Calculated properties

Formula & Symmetry & Functional & Result & observed \\
\hline
Lu2B4O8(C2O4) & C2 & r²SCAN & total magnetic moment per atom 0.0 μB per atom & - \\
chalcopyrite CuGaS2 & I-42d & r²SCAN & volume per atom 19 Å³/atom & volume 18.72 Å³/atom (diffraction) \\